Simulation summary

We ran DFT (PBE) on TiNbAl6 in No. 123 and found that its volume is 16 Å³ per atom. When Pb2Sn4S3Se3 in No. 6 is calculated with DFT (PBE), the volume is 27 Å³ per atom. When Zn2GeSiN4 in No. 7 (+1% uniaxial strain along [001]) is calculated with DFT (PBEsol), the volume is 11 Å³ per atom. We ran r2SCAN meta-GGA on GaTiO3 in No. 221 and found that its volume is 11 Å³ per atom. When GeSi6 in No. 160 (+1% biaxial strain in the (0001) plane) is calculated with DFT (PBEsol), the volume is 21 Å³ per atom. Experiment gives unstrained SrTiGeO5 (P21/c) a volume of 12.75 Å³/atom (diffraction). We ran MACE-MPA-0+D3(BJ) (machine-learned potential) on SrTiGeO5 in No. 14 (-1.2% biaxial strain in the (001) plane) and found that its volume is 13 Å³ per atom. When Ge2SiC in No. 156 (at 8 GPa) is calculated with r2SCAN meta-GGA, the volume is 16 Å³ per atom. When InAl2N3 in Cm (+1.6% biaxial strain in the (100) plane) is calculated with DFT (PBE), the volume is 13 Å³ per atom. We ran DFT-LDA on InGaPSb in No. 25 and found that its volume is 26 Å³ per atom. When Rb4HCl3 in No. 123 is calculated with DFT (PBEsol), the volume is 33 Å³ per atom. When OsSi (P213) is measured, the volume is 13.22 Å³/atom (diffraction). We ran DFT (PBEsol) on B20 OsSi and found that its volume is 13 Å³ per atom. Experiment gives PbSe (Fm-3m) a volume of 28.71 Å³/atom (diffraction). We ran rev-vdW-DF2 on PbSe in Pm-3m and found that its volume is 26 Å³ per atom. In experiments on LuTaO4 (P2/c) at ambient pressure, the volume is 11.92 Å³/atom (diffraction). When LuTaO4 in No. 115 (at 3 GPa) is calculated with DFT (PBEsol), the volume is 11 Å³ per atom. When In4AlP3Sb2 in Cm is calculated with DFT (PBEsol), the volume is 28 Å³ per atom. We ran DFT (PBE) on λ-Fe2W (remark: doubtful) and found that its volume is 12 Å³ per atom. We ran MACE-MPA-0 (machine-learned potential) on MnNiO2 in No. 227 (remark: not the ground state) and found that its volume is 11 Å³ per atom.